Calculated properties

Formula  Symmetry  System  Theory  Remark  Result  lab value
Si(111) with a monolayer of H (one on each outermost Si atom)  -  etch step (*Si)GeCl3 + HCl(g) → *SiH + GeCl4(g) (HCl breaking the last Ge-Si back bond), simulation cell of 1.15 nm²  rev-vdW-DF2//r2SCAN+rVV10  r2SCAN+rVV10 missed its lab check on barriers  E_a (from the adsorbed state) 2.28 eV; E_TS (relative to separated reactants) 2.04 eV; ΔE‡_rev (adsorbed products → TS) 2.05 eV; overall barrier height (greatest energy of any state above any preceding one, desorption steps included) 2.28 eV  -
gas-phase dissociative ionization e⁻ + AlH(NEtMe2) → AlH + NEtMe2⁺ + 2 e⁻  -  -  CCSD(T)//ωB97X-D3(BJ)  not checked against measurements  thermodynamic threshold energy at 0 K 8.45 eV  -
the reaction Ti(cyclo[CCHCHCHCH])* → Ti* + cyclo[CCHCHCHCH]* on Si-terminated C49-TiSi2(021) (axes a < c < b)  -  -  r2SCAN+rVV10//rev-vdW-DF2  this method puts whole depositions too far uphill  ΔE_r (each adsorbed species calculated separately) 1.44 eV  -
the first transition state in the aqueous cleavage of the Si-F bond of Si(OSiH3)3-F (a cluster model of fluorinated SiO2) by water (helped by HF)  -  3 further explicit waters, etchant at 1 mol/L, associative path; at this point: Si-O forms and H transfer  B3LYP-D4/C-PCM  -  Si–F(leaving group) distance 1.709 Å; magnitude of the imaginary vibrational frequency 424 cm⁻¹; forming Si–O bond distance 1.932 Å; forming bond–leaving group bond angle 178 °  -
isolated neutral S–Lu diatomic system  -  lowest-energy electronic solution found, interaction potential in units of the bare nucleus–nucleus Coulomb energy  scalar-relativistic r2SCAN  not checked against measurements  screening function Φ(R = 1.2 Å) 0.00359; screening function Φ(R = 1.3 Å) 0.00249; screening function Φ(R = 1.4 Å) 0.00166; screening function Φ(R = 1.5 Å) 0.00102; screening function Φ(R = 1.6 Å) 0.000505; screening function Φ(R = 1.8 Å) -0.000190  -
polar orthorhombic (Pca21) Hf0.5Zr0.5O2 with Sn on 6.25% of the cation sites  -  (111) film at 0% biaxial strain, one quasi-random Hf15Zr15Sn2O64 cell  GGA-PBEsol  not checked against measurements  unit-cell dimension a 5.250 Å; b-axis lattice constant 5.031 Å; c-axis lattice constant 5.057 Å  -
free-standing (111) slab of monoclinic (P21/c) HfO2 with 5 cation layers  -  H2O uptake: 6 per 49 Å² per face  r2SCAN+rVV10  not checked against measurements  E_form from bulk monoclinic P21/c and free molecular H2O at 0 K -203.1 meV per cation  -
ZrF4 (amorphous)  -  reaction ZrCl2* + F* + SiCl4(g) → ZrCl3* + SiFCl3(g) at a top Zr atom (originally bonded to 6 F), surface area of 1.39 nm² per cell  rev-vdW-DF2//r2SCAN+rVV10  not checked against measurements; a state may be metastable; one site of one small amorphous model  energy of reaction for ligand uptake 0.30 eV  -
Ti-alloyed polar Pca2₁ ZrO2 with Ti on 6.25% of cation sites  -  +2% biaxial strain relative to the polar phase's (111) plane, lowest-energy orientation for this phase, one Zr30Ti2O64 SQS cell  HSE06 on r2SCAN+rVV10 geometries  not checked against measurements  calculated band gap E_g (counting any defect levels) 4.72 eV  -
Ru(0001) with adsorbed (CH3)3CNH2  -  -  optB88-vdW//rev-vdW-DF2  the same calculation in rev-vdW-DF2 missed its lab check on binding energies  adsorption Gibbs free energy ΔG_ads(T, p) at T = 200 °C and p = 10 Pa, harmonic approximation -0.19 eV; adsorption Gibbs free energy ΔG_ads(T, p) at T = 300 °C and p = 10 Pa, harmonic approximation 0.07 eV; adsorption Gibbs free energy ΔG_ads(T, p) at T = 400 °C and p = 10 Pa, harmonic approximation 0.32 eV  -
amorphous TiO2 surface with an OH density of 4.1 nm⁻²  -  reaction O-H* + HfCl4 → O-HfCl3* + HCl at a full inhibitor layer of 3-hexyne (bound by hexyne + H* → C6H11*; 2.7 per nm²), A = 1.46 nm² per cell  HSE06-D3(BJ)//r2SCAN+rVV10  not checked against measurements; one patch of a glass that a learned potential made  E(adsorbed products) − E(separated reactants) -1.23 eV  -
the aqueous cleavage of the Ge-N bond of Ge(OH)3-NH2 (a cluster model of the oxidised surface of a nitride of Ge) by acid hydrolysis with H3O⁺  -  3 further explicit waters, etchant at 1 mol/L, associative path  ωB97M-V/C-PCM//B3LYP-D4  this method missed its lab check  relative Gibbs energy of the pre-reactive complex (25 °C, separated reactants as zero) -10.4 kJ/mol; activation free energy from the separated reactants to the first transition state (Ge–O bond formation) at 25 °C -8.4 kJ/mol; ΔG of the first intermediate (adduct) vs. separated reactants at 25 °C -28.6 kJ/mol; ΔG(IM2) relative to isolated reactants (adduct, T = 25 °C) -1.5 kJ/mol; Gibbs free energy of TS3 (Ge-N bond cleavage) relative to the separated reactants at 25 °C 19.4 kJ/mol; product-complex free energy at 25 °C, referenced to the free reactants -55.2 kJ/mol  -
cyclo[C(CH3)CH2CH2CH2CH2]_ads → cyclo[C(CH3)CH2CH2CH2CH]_ads + H_ads at the rhodium (211) surface  -  -  optB88-vdW//rev-vdW-DF2  not checked against measurements  ΔE_r (each adsorbed species calculated separately) -0.67 eV  -
pristine W(110)  -  tetrakis(dimethylamido)hafnium adsorbed on a full inhibitor layer of chlorotrimethylsilane (bound by SiMe3Cl → SiC3H9* + Cl*; 2.0 per nm²), A = 1.48 nm² per cell  transition-state theory on rev-vdW-DF2//r2SCAN+rVV10  not checked against measurements; the inhibitors move aside, over an unknown barrier; with estimated vibrations  Arrhenius E_des for intact molecular desorption at 250 °C 0.72 eV; log10 of the molecular desorption rate constant in s⁻¹ at 150 °C 10.5; log10 of the molecular desorption rate constant in s⁻¹ at 250 °C 12.2  -
oxygen vacancy with incorporated hydrogen near the interface between amorphous Al2O3 and the amorphous SiO2 beneath it  -  d_int = 0.6 Å (in a-Al2O3, from interface #1)  HISS  one site in one model; a lower structure may be missing; the passivant doesn't stay bonded at the defect; its depth differs with its charge; not checked against measurements  H binding energy at fixed charge state q = +2 (free-atom reference, positive = bound) 0.50 eV  -
gas-phase ion-pair formation e⁻ + ZrCp(NH2) → ZrCp⁺ + NH2⁻ + e⁻  -  -  ωB97M-V//ωB97X-D3(BJ)  not checked against measurements  thermodynamic threshold energy at 0 K 9.10 eV  -
clean RuAl(110) slab  -  intact adsorbed SiCl2, surface coverage 1.00 nm⁻²  r2SCAN on r2SCAN+rVV10 geometries  at best metastable, as a reacted form is lower  adsorbate-modified work function 5.29 eV  -
LaCl2I⁻(g) → LaCl2(g) + I⁻(g)  -  -  ωB97M-V//ωB97X-D3(BJ)  not checked against measurements  energy of dissociation at 0 K 2.50 eV  -
Cl at the Σ7(111) twist GB in fcc Cu  -  1.16 nm² per solute atom  GGA-PBEsol  only its sign in r2SCAN was checked against measurements  Rice-Wang change in work of separation per solute atom, solute at its most stable site on either fracture surface (negative if embrittling) -3.02 eV  -
the reaction CHNH* → HCN* + H* on Si-terminated TiSi(210) (axes b < c < a)  -  -  harmonic transition-state theory on rev-vdW-DF2  this method missed its lab check on barriers  log10 k_fwd (s⁻¹) at 200 °C 2.0; log10 k_fwd (s⁻¹) at 300 °C 4.0; log10 k_fwd (s⁻¹) at 400 °C 5.4; log10 of the reverse rate coefficient in s⁻¹ per surface site at 300 °C, for unit coverages of the reacting species 3.1  -
free-standing (100) slab of monoclinic (P21/c) Hf0.5Zr0.5O2 with 6 cation layers  -  interleaved Hf and Zr planes, both faces modified with 2 NH-for-O replacement(s) each per 27 Å² cell  r2SCAN+rVV10  not checked against measurements; sensitive to the arrangement of H; the k-mesh can miss a band edge  energy from the valence band maximum to the vacuum level (average of both surfaces) 5.78 eV; EA (average of both surfaces) 1.83 eV; calculated band gap E_g (counting any surface states) 3.94 eV  -
Sb substituting for Si at the coincidence interface of tetragonal MoSi2(110) with Si-terminated 3C-SiC(111)  -  interfacial solute density of one atom per 0.71 nm², 4:9 surface cells in coincidence at 0.1°, SiC side strained by -2% and -2.3%  r²SCAN  not checked against measurements; an idealized interface, with no sites tried inside the SiC  min E_seg vs. substitutional solute in bulk MoSi2 (E_seg < 0: segregation favored) -1.11 eV  -
aqueous cleavage of the Si-O bond of SiF3-OSO2OH (a cluster model of SiO2 in sulfuric acid) by acid hydrolysis with H3O⁺  -  3 additional explicit water molecules, 1 M etchant, associative mechanism  ωB97M-V/SMD//B3LYP-D4  this method missed its lab check; probably too high, as the hydronium must stay beside the bond  ΔG‡ of TS4 (Si–O bond scission) measured from the separated reactants at 25 °C 10.2 kJ/mol; product-complex free energy at 25 °C, referenced to the free reactants -2.7 kJ/mol  -
amorphous InGaZnO4 (cooled at 3 K/ps)  -  In atom (neighbours O at 2.04, 2.09, 2.12, 2.17 and 2.22 Å; H at 2.45 Å; nearest metal Zn at 2.91 Å; 2.45 Å from the defect) at interstitial H (charge 0; as H on metal; nearest metals Zn at 1.7 Å, In at 2.4 Å, Ga at 2.5 Å, Ga at 2.6 Å and In at 3.0 Å)  HSE06 on r2SCAN geometries  a learned potential made the glass; this method's Ga and In couplings were 30 to 70% too small in two measured radicals; the isotropic part lacks core polarization; this form is never the stable one in HSE06  isotropic hyperfine parameter a for In-115 -126 MHz; ¹¹⁵In hyperfine coupling tensor principal component (smallest in magnitude) -122 MHz; intermediate-magnitude principal value of the ¹¹⁵In hyperfine tensor -123 MHz; principal value of A(¹¹⁵In) with the largest magnitude -132 MHz  -
Heusler Ni2ZrIn  Fm-3m  -  GGA-PBEsol  -  length of lattice vector a 6.231 Å  a = 6.288 Å
gaseous Co(PF3)2⁻  -  singlet, anion of: bis(trifluorophosphine)cobalt  r2SCAN-D4//ωB97X-D3(BJ)  a ground state's spin is unsure  ΔE_elec(triplet − singlet) 0.45 eV  -
IrAl  Pm-3m  suspended (110)-oriented film, 0.42 nm in thickness,, 2 ML thick  RPBE on rescaled r2SCAN geometries  this method missed its lab check on elements' work functions  Φ 4.89 eV  -
GaN  P63mc  ordered alloy with Al on 1 of 2 Ga sites, wurtzite structure, neutral GaAlN2 cell of symmetry P3m1, Al fills whole (0001) planes, in shear on (10-10) along [-12-10], other stresses relaxed  r²SCAN  -  length of the most stretched Al–N bond at 0% shear strain 1.904 Å; length of the most stretched Al–N bond at 1.4% shear strain 1.907 Å; length of the most stretched Al–N bond at 3.5% shear strain 1.912 Å; length of the most stretched Al–N bond at 7% shear strain 1.921 Å; length of the most stretched Al–N bond at 10.5% shear strain 1.929 Å; length of the most stretched Al–N bond at 14% shear strain 1.938 Å  -
the aqueous cleavage of the Si-N bond of Si(NHSiH3)3-NH2 (a cluster model of silicon nitride) by water  -  3 further explicit waters, in pure water, associative path  ωB97M-V/SMD//B3LYP-D4  this method missed its lab check; ωB97M-V's Si-N barriers are far below those from measured etch rates  gas-phase electronic contribution to ΔG‡ at 25 °C 31.7 kJ/mol; continuum solvation contribution to the Gibbs energy of activation at 25 °C 0.6 kJ/mol; ZPE part of the Gibbs barrier (25 °C) 8.4 kJ/mol; thermal enthalpy component of the free energy barrier at 25 °C -3.1 kJ/mol; −TΔS‡ at 25 °C 51.5 kJ/mol  -
the gas-phase ion-pair formation e⁻ + HtBu-amd → tBu-amd⁺ (rearranged) + H⁻ + e⁻  -  parent molecule: N,N'-di-tert-butylacetamidine  ωB97M-V//ωB97X-D3(BJ)  not checked against measurements  thermodynamic threshold energy at 0 K 8.57 eV  -
amorphous SiO2 surface with an OH density of 4.1 nm⁻²  -  reaction O-H* + Ru(tmm)(CO)3 → O-Ru(CO)3(tmm·H)* (Ru(tmm)(CO)3 = tricarbonyl(trimethylenemethane)ruthenium) at a full inhibitor layer of trimethoxy(phenyl)silane (bound by SiPh(OMe)3 + H* → SiC8H11O2* + CH4O; 2.1 per nm²), less one molecule per cell,, A = 1.45 nm² per cell  HSE06-D3(BJ)//r2SCAN+rVV10  not checked against measurements; from a constrained structure, not a true saddle; one patch of a glass that a learned potential made; the reference layer relaxed to a lower form; the slab has a lower form  apparent activation energy relative to the separated reactants 0.90 eV; activation barrier relative to the adsorbed state 1.73 eV; transition-state destabilization by the inhibitor (positive if raised), inhibited minus uninhibited surface at their respective best sites 0.78 eV  -
porous organosilicate glass (SiCOH) with a CH3:Si ratio of 2:3 (Si27C18O45H54 model)  -  reaction Si-CH3 + H2O → Si-OH + CH4 of one molecule with one Si-CH3 bond, typical-bond average, N = 3  PBE0-D3(BJ) on r2SCAN+rVV10 geometries  barely checked against measurements; the glass is a bond-switching model; probably about 0.2 eV too low, to judge by coupled cluster on molecules  barrier height ΔE‡ relative to the infinitely separated molecule and glass 1.97 eV; barrier height from the molecule's lowest-energy configuration adjacent to the bond 2.29 eV  -